Calculated properties

formula	space group	system	method	remark	result	observed
Sc3Al2N5	Immm	-	PET-OMat-S (machine-learned potential)	-	Debye temperature (elastic) 895.5 K	-
MgSc2GeO6	P21/c	(010) surface, 8.0 Å film	PET-OMAD-S (machine-learned potential)	-	E_surf 1.52 J m⁻²	-
GeBiSb3Te7	P3m1	-	DFT-r2SCAN	-	theoretical largest gap near EF 0.235 eV; theoretical HOMO-LUMO energy gap ΔEHL 0.235 eV	-
ordered Cd0.5Zn0.5Se(11-20)	R3m	6.3 Å thick film	rSCAN	doubtful: it includes the strain energy of another functional's geometry	E_surf 0.38 J m⁻²	-
GeSeS	Cc	-	optB88-vdW	doubtful	direction-averaged hole mass mh (harmonic mean) 2.545 mₑ	-
Fe(001)	Fm-3m	5.1 Å thick film	DFT-r2SCAN	doubtful	workfunction 5.05 eV	Fe (Im-3m): work function = 4.67 eV ((001) face)
rock-salt LaSb	Fm-3m	neutral missing lanthanum atom, 32 atoms/cell	DFT-PBEsol	-	avg. 1NN radial relaxation around the defect (+ outward, − inward) 0.021 angstrom; largest displacement of a host atom 0.022 angstrom	-
ordered TaAs0.5P0.5	Imm2	-	PET-OMat-S (machine-learned potential)	-	volume 16.7 A^3/atom	-
AgSbTe2(11-20)	R-3m	4.4 Å thick film	DFT-PBE	-	average nearest-neighbor distance 2.737 angstrom; film thickness measured between the outermost atomic centers 2.336 angstrom; shortest interatomic contact 2.715 angstrom	-
ordered Hg0.5Zn0.5S	P3m1	aluminum substitutional on mercury (site 2 of 3), 1/9 substitution	DFT (LDA)	doubtful: it includes the strain energy of another functional's geometry	substitution energy E_sub -1.21 eV	-
ordered GaTe0.5Se0.5	P-6m2	sulfur substitutional on tellurium, 1/8 substitution	HSE06@PBE	-	theoretical largest gap near EF 0.986 eV; theoretical HOMO-LUMO energy gap ΔEHL 0.986 eV	GaTe0.5Se0.5 (alloy, monoclinic, C2/m): band gap = 1.8 eV (nanostructure, photoluminescence)
GaS	R3m	2D slab, 1 layer thick	DFT-r2SCAN	-	valence band maximum below the vacuum level 6.59 eV	GaS (P63/mmc): ionisation energy = 6.5 eV